Simulation summary

Within hybrid DFT (HSE06), Ca4GeSeS4 (P21/m) is found to have a computed minimum direct band gap of 1.07 eV. triclinic BiSbO4(OH)2 (P1) was studied in hybrid DFT (HSE06), where its computed energy band gap equals 2.5 eV. A neutral germanium monovacancy in monoclinic GeTa2O6 (Cc) (Ge-rich) was studied in DFT (r2SCAN), where its defect formation enthalpy ΔH_f equals 1.8 eV. Within DFT (r2SCAN), hexagonal WMnIr6 (P-6m2) is found to have a computed energy band gap of 0.0 eV. a rhombohedral Ta3Hg2C2(0001) slab (R-3m) was studied in DFT (PBEsol), where its work function φ equals 4.6 eV. Within hybrid DFT (HSE06), monoclinic AsTeSe (C2/m) is found to have a computed minimum direct band gap of 0.65 eV and a computed SOC-corrected band gap of 0.42 eV. hexagonal indium orthoborate (InBO3) (P6322) was studied in hybrid DFT (HSE06), where its computed minimum direct band gap equals 5.14 eV, its computed SOC-corrected band gap equals 4.25 eV, its density ρ equals 5.43 g/cc and its ΔE vs. competing phases equals 47 meV per atom. Measurements on InBO3 (R-3c) find a band gap of 5.4 eV (powder). orthorhombic SrPbO3 (Pnma) was studied in DFT (r2SCAN), where its computed volume deformation potential a_V of the bandgap equals -3.03 eV, its band gap pressure coefficient equals 24.4 meV per GPa and its computed direct-gap volume deformation potential a_V equals -3.03 eV. Within r2SCAN, at 300 K with vibrations, La2OTe2 (Ibam) is found to have a vibrationally corrected r²SCAN volume at room temperature of 28.90 Å³/atom. Within r2SCAN+rVV10, the (110) surface of InAlSe2 (I4/mcm) is found to have a surface formation energy of 0.2 J/m2. rhombohedral Cu6MnSb6SiF42 (R-3) was studied in DFT (r2SCAN), where its density ρ equals 4.20 g/cc, its ΔE vs. competing phases equals 66 meV per atom and its E_coh per atom equals 3.81 eV/atom. Within HSEsol, Ca4TiN4 (P-1) is found to have a computed minimum direct band gap of 2.66 eV, a density ρ of 3.19 g/cc and a ΔE vs. competing phases of -53 meV per atom.